Simulation summary

We ran DFT-r2SCAN on Hf3Ir2Ru4Zr3 (P4/mmm, No. 123) (superlattice with 1/1 periodicity) and found that its formation energy is -0.83 eV atom⁻¹.

We ran RPA@r2SCAN on Rh3Ir (I4/mmm) and found that its formation energy is -0.01 eV atom⁻¹.

We ran DFT-r2SCAN on AlCa4CdPt4 (Pmmm, No. 47) (superlattice with 1/1 periodicity) and found that its formation energy is -0.96 eV atom⁻¹.

We ran PET-MAD-S 1.6 (machine-learned potential) on AuGeHfSi (P4/nmm, No. 129) and found that its formation energy is -0.33 eV atom⁻¹.

We ran DFT (LDA) on chalcopyrite GeMgSb2 (remark: doubtful: it includes the strain energy of another functional's geometry) and found that its formation energy is -0.04 eV atom⁻¹.

When Ag4AuPt (P-3m1, No. 164) (superlattice with 3/3 periodicity) is calculated with PET-MAD-S 1.6 (machine-learned potential), the formation energy is -0.03 eV atom⁻¹.

We ran SevenNet-0 (machine-learned potential) on BrC2ClLa2N4 (Pm, No. 6) (superlattice with 1/1 periodicity) and found that its formation energy is -1.29 eV atom⁻¹.

We ran MS-B86bl on CNbTi (P-3m1, No. 164) (superlattice with 2/2 periodicity) (remark: doubtful: it includes the strain energy of another functional's geometry) and found that its formation energy is -0.60 eV atom⁻¹.

When 1T-germanium disulfide is calculated with TM (remark: doubtful: it includes the strain energy of another functional's geometry), the formation energy is -0.36 eV atom⁻¹. When GeS2 (P21/c) is measured, the formation enthalpy is -125 kJ/mol (at 298 K, by fluorine bomb calorimetry).

We ran optB88-vdW on Sr2GaNbO6 (Fm-3m) (remark: doubtful: it includes the strain energy of another functional's geometry) and found that its formation energy is -3.15 eV atom⁻¹.

When PSnTi2 (P63/mmc, No. 194) is calculated with TPSS (remark: doubtful: it includes the strain energy of another functional's geometry), the formation energy is -0.84 eV atom⁻¹.